## CdZn5S3Se3 [Cm], -1.5% biaxial strain in the (001) plane
Stillinger-Weber (force field) results
strain energy: 3.852 meV/atom
avg. in-plane stress (+ = tension): -1.905 GPa

## CoCd [P-6m2]
MACE-MPA-0 (machine-learned potential) results
c44: 40.64 GPa
ν_H: 0.349
longitudinal sound speed in the polycrystalline material: 4.273 km/s
speed of sound (shear waves, polycrystal): 2.056 km/s
Debye characteristic temperature from elastic data: 274.4 K

## SnSi4C5 [I-4m2]
DFT-PBE results
K_0: 192 GPa

## GeSe₂Sn, isolated sheet
PBEsol+SOC results
remark: doubtful
conduction band minimum below the vacuum level: 3.77 eV

## TiS [F-43m]
DFT (r2SCAN) results
average DOS within approximately ±0.2 eV of the Fermi level: 1.290 states/eV per atom
mean carrier speed at the Fermi energy: 2.134 10⁵ m/s
spin polarisation in the vicinity of the Fermi level: 59.31 %
maximum site-projected spin moment: 1.088 Bohr magnetons

## TaNb [P4/nmm], -1% biaxial strain in the (001) plane
DFT-PBE results
average DOS within approximately ±0.2 eV of the Fermi level: 1.460 states/eV per atom
strain energy: 2.520 meV/atom
avg. in-plane stress (+ = tension): -2.190 GPa

## O₆SnSr₂Zr [I4/m]
PW91 results
remark: doubtful
hole eff. mass (directional harmonic avg.): 2.309 mₑ

## Mn2Ni2N [Cmmm], at 6 GPa
optB88-vdW results
net magnetization: 1.20 μB per atom

## S₃Zr [P2₁/m], biaxial ε_∥ = -1%, (001) plane
DFT (LDA) results
strain energy: 2.013 meV/atom
avg. in-plane stress (+ = tension): -1.691 GPa

## AlGaO₃ [R3̄]
DFT-PBE results
calculated VBM–CBM gap: 4.05 eV
measured: AlGaO3 (alloy, R-3c): band gap 6.45 eV (film, XPS energy-loss onset)

## N₅Sc₃Y₂ [I4/mmm]
LAK results
hole eff. mass (directional harmonic avg.): 0.383 mₑ

## As₄Si₃ [Fd3̄m]
DFT (r2SCAN) results
ρ: 4.596 g/cm3
mean distance to the closest neighbouring atom: 2.434 angstrom
lattice parameter a: 10.35 angstrom
average of the 4 shortest interatomic distances from the As site: 2.474 angstrom

## CSi₂ [C2/m]
DFT-PBE results
electronic density of states at the Fermi level N(E_F): 0.195 states/eV per atom

## cubic BaSnO3 [Pm-3m], +0.5% uniaxial strain along [001]
DFT-PBEsol results
CBM effective mass: 0.16 mₑ
measured: BaSnO3 (cubic perovskite, Pm-3m): electron mass 0.19 m_e (film, 1.6e+19 carriers per cm³, at or below this carrier density)

## F₆K₃Sc [Fm3̄m], same cell size and shape as K₃FeF₆
DFT-PBEsol results
calculated E_g (direct): 6.511 eV

## GaSb, same cell size and shape as InSb
DFT-PBE results
longitudinal sound speed in the polycrystalline material: 3.106 km/s
speed of sound (shear waves, polycrystal): 2.156 km/s
Debye characteristic temperature from elastic data: 210.9 K
measured: unstrained GaSb (zincblende, F-43m): Debye temperature 266 K (300 K)